thenardite-type silver sulfate by PET-OMAD-S+D3(BJ) (machine-learned potential) → volume 13.0 Å³ per atom [experiment: volume 13.40 Å³/atom (diffraction)]